First-principles data

compound  space group  case  theory  remark  result  expt.
SiN2  Pa-3  -  HSE06  -  theoretical least direct gap 7.32 eV  -
intermetallic MnOs  Pmma  -  r2SCAN  -  density 15.12 g/cm³; energy above competing phases 47 meV/atom; cohesive energy 5.70 eV/atom; states at Fermi level 0.66 per eV per atom  -
CsCl-type CaPd  Pm-3m  -  r2SCAN  -  shear modulus 23 GPa; Young's modulus 61 GPa  -
gold indium iodide AuInI$_4$  I$\bar{4}$  (1 0 0) surface  r2SCAN+rVV10  -  ionization potential 5.92 eV  -
(1 5 1) intermetallic MnNi$_5$ surface  Cmmm  -  r2SCAN  -  work function 4.51 eV  -
Cu$_4$S$_3$Br  Pmn2$_1$  -  r2SCAN  -  magnetic moment 0.00 μB/atom  -
CaRu$_2$GeN  Cmcm  -  r2SCAN  -  volume 15.4 Å³/atom  -
zirconium titanium silicide ZrTiSi$_2$  Pmn2$_1$  -  r2SCAN  -  shear modulus 101 GPa; Young's modulus 248 GPa  -
neodymium scandate (NdScO$_3$)  Pnma  -  GW (G0W0 from r2SCAN)  4f levels left out  theoretical band gap 6.89 eV  NdScO3 (Pnma): band gap = 5.52 eV (film, ellipsometry)
potassium bismuth copper sulfide KBi$_2$CuS$_4$  Cmc2$_1$  -  r2SCAN  -  formation energy -0.65 eV/atom  -
intermetallic Re$_3$Fe  Pm$\bar{3}$m  -  r2SCAN  -  shear modulus 155 GPa; Young's modulus 402 GPa  -
cobalt titanium silicide Co$_2$TiSi  Fm$\bar{3}$m  (2 1 1) surface  r2SCAN  -  work function 3.88 eV  -
(11$\bar{2}$0) intermetallic FeCo$_4$Ga surface  P3m1  -  r2SCAN  -  work function 4.87 eV  -
terbium manganese oxide TbMnO$_4$  I4$_1$/amd  -  r2SCAN+U  -  volume 13.2 Å³/atom  -
(3 1 1) CaF2-type nickel disilicide surface  -  non-spin-polarized  r2SCAN  -  surface energy 1.39 J/m2  -
anti-K2NiF4-type Ca$_4$As$_2$O  -  -  HSE06  -  theoretical least direct gap 2.19 eV; theoretical band gap with spin-orbit coupling 1.85 eV  -